First-principles data

Crystal & Symmetry & Case & Theory & Remark & Result & experiment \\
\hline
ordered In0.6Al0.4As & R3m, #160 & - & r2SCAN meta-GGA & without LO-TO splitting & top zone-centre optical mode 367 1/cm & - \\
alpha-ZnP2 & P43212, #96 & +3% [001]/[100] shear strain & DD-r²SCANH & - & theoretical energy band gap 2.22 eV & unstrained ZnP2 (P43212): band gap = 2.1 eV (single crystal, indirect gap) \\